At the r²SCAN+rVV10 level, CoWTe4 in P21/m shows a magnetic moment of 0.0 μB/atom.
At the r2SCAN level, the (210) surface of VRuP in F-43m shows a surface energy of 2.3 J/m2.
At the r2SCAN level, trigonal Li2TiO2 in #157 shows a formation energy of -2.2 eV/atom.
According to r2SCAN, hexagonal ordered Mg0.5Cd0.5 in #187 (spin polarization neglected) has a formation energy of -0.1 eV/atom. When MgCd (B19, Pmma) is measured, the formation enthalpy is -16 kJ/mol.
According to a learned potential, harmonic, on a structure that the potential relaxed and DFT didn't, TiSnF6 in P21 has a lowest optical phonon at Γ (negative if imaginary) by a learned potential of 13 cm⁻¹, a highest phonon at Γ without the LO shift by a learned potential of 714 cm⁻¹, a lowest phonon among the waves that double the cell (negative if imaginary) by a learned potential of 27 cm⁻¹, a most imaginary phonon (negative, or 0 if there is none) by a learned potential of 0 cm⁻¹, a top of the phonon spectrum by a learned potential of 757 cm⁻¹ and a mean phonon frequency by a learned potential of 276 cm⁻¹.
According to HSE06, AgSbO3 in Fd-3m has a calculated band gap of 2.1 eV. In the lab, it shows a band gap of 2.3 eV (powder, spectroscopic ellipsometry).
At the r2SCAN level, trigonal Al7BN8 in #156 (remark: without LO-TO splitting) shows a highest zone-center phonon of 827 cm-1.
According to r2SCAN, CaV2O6 in C2/m has a volume of 13 Å³/atom.
At the r2SCAN level, the G-neodymium pyrosilicate(102) surface shows a surface energy of 1.1 J/m2.
According to r2SCAN, Ti2VC3 in P63/mmc has a magnetic moment of 0.1 μB/atom.
According to r2SCAN, cubic KLiTlFeF6 in #216 has a formation energy of -2.7 eV/atom.
At the r2SCAN level, hexagonal Hf8Ti3Ta5Al12 in #183 shows a mean linear thermal expansion at 300 K in the full quasi-harmonic approximation by r2SCAN of 7.6 10⁻⁶/K and a share of the positive part of the expansion at 300 K that modes with a negative Grüneisen parameter cancel, by r2SCAN of 0.00 %.
According to r2SCAN, Be2GeSiN4 in C2221 has a formation energy of -1.0 eV/atom.
At the r2SCAN level, the (221) surface of L12 HfPt3 in Pm-3m shows a surface energy of 2.2 J/m2.
According to r2SCAN, trigonal Ca2YP2 in #164 has a formation energy of -1.3 eV/atom.
At the r²SCAN+rVV10 level, LiAl2AsSe2 in I-4m2 shows a shear modulus of 25 GPa and a Young's modulus of 65 GPa.
According to r²SCAN+U, trigonal Th2NpO6 in #164 (remark: the magnetic order is undecided) has a largest atomic moment of 2.68 μB, a magnetisation of 0.27 T and a lead of parallel spins over the best other order of 0.0 meV per magnetic atom.
According to r²SCAN with the gap of HSE06, with independent particles, triclinic Bi7Mg5SiB15O40 in #1 has a highest principal long-wave refractive index of 1.99 and an energy of the single oscillator that stands for its dispersion of 9.6 eV.
According to r2SCAN, trigonal gallium monoselenide (GaSe) in #164 has a calculated Kane energy of the transition across the least direct gap of 2.66 eV.
At the r²SCAN+rVV10 level, triclinic Ca4CoHf5Ti5TaO28 in #1 shows a volume of 11 Å³/atom.
At the r²SCAN+U level, triclinic tetratitanium heptaoxide (Ti4O7) in #1 shows a shear modulus of 83 GPa and a Young's modulus of 218 GPa.
At the r2SCAN level, tetragonal Sc11TiO16 in #139 shows a width of the clear window above the lowest plasmon of 0.70 eV, a width of the hyperbolic range of photon energy of 0.10 eV, a chroma C* of 78, a lightness L* of 66, a redness a* of 30 and a yellowness b* of 71.
At the an independent-particle absorption spectrum (r²SCAN, shifted to HSE06's gap) level, Zn3Ge2Te5 in R3m shows a birefringence at 589 nm of 0.416 and a refractive index at 589 nm of 4.76.
According to r2SCAN, half-Heusler LiInSi has a shear modulus of 47 GPa and a Young's modulus of 109 GPa.
At the r2SCAN level, ZrTa5C5 in C2/m shows a bulk modulus of 286 GPa.
According to r²SCAN+U with the gap of HSE06, with independent particles, LiCu3Ti2O6 in C2/m has a film's extinction coefficient k at 193 nm of 1.33 and a film's refractive index n at 193 nm of 2.00.
At the PBEsol level, orthorhombic Sc7MoN8 in #65 shows a shear modulus of 175 GPa and a Young's modulus of 421 GPa.
According to r2SCAN, cubic PdSi64 in #215 has a formation energy of 0.0 eV/atom.
At the r²SCAN+rVV10 level, monoclinic CaSc2Se4 in #10 shows a lattice thermal conductivity in its best direction at 300 K by the Boltzmann equation in r2SCAN of 7.75 W/(m K).
According to r2SCAN, monoclinic calcium metatantalate (CaTa2O6) in #12 has a volume of 14 Å³/atom. Experimentally, CaTa2O6 (Pnma) has a volume of 12.41 Å³/atom (diffraction).
According to r2SCAN, trigonal MgAl3 in #156 has a bulk modulus of 71 GPa.
According to LDA, cubic ordered Nb3Sn0.25Ge0.75 in #202 has a magnetic moment of 0.0 μB/atom.